Calculated properties

Sb4AsTe4 (P-3m1) by vdW-DF-cx => magnetization M 0.0 μ_B/atom
monoclinic Se₈S (P2/c, monoclinic), temperature: 600, bands: hse06, carriers: electrons, doping: 19 by AMSET without the carriers' screening of phonons (r²SCAN's bands fitted to HSE06's, with spin-orbit coupling) => Seebeck coefficient calculated with AMSET at 600 K and an electron concentration of 10¹⁹ cm⁻³ -447 μV/K, maximum n-type power factor at 600 K (AMSET) 34.9 μW/(cm K²), AMSET power factor at 600 K and optimal electron doping along the most favourable axis 84.6 μW/(cm K²), AMSET peak σS² along the most favourable axis divided by σS² along the least favourable axis at equal n-type doping and 600 K 14.2, peak n-type ZT at 600 K with an assumed lattice thermal conductivity 1.31
monoclinic Na₃Li₃Lu₄O₉ (100) (Cm, monoclinic) by DFT-r2SCAN => surface energy σ 0.7 J/m2
orthorhombic Ta₃B₃N (Cmcm, orthorhombic) by DFT-r2SCAN => shear modulus μ 215 GPa, elastic modulus (E) 529 GPa
BaGe2 (P-3m1) by DFT-r2SCAN => volume 28 Å3/atom [measured: BaGe2 (I41/amd): volume = 27.76 Å³/atom (diffraction)]
triclinic Na₄Li₂Fe₃(PO₄)₄ (P1̄, triclinic) by HSE06, on the structure from r²SCAN+U => optical dielectric constant 2.73
Bi2O(SeO4)2 (C2/m) by DFT-r2SCAN => volumetric mass density 5.61 g/cm3, cohesive energy 3.67 eV per atom
alpha-beryllium chloride by DFT-HSE06 => computed bandgap 7.8 eV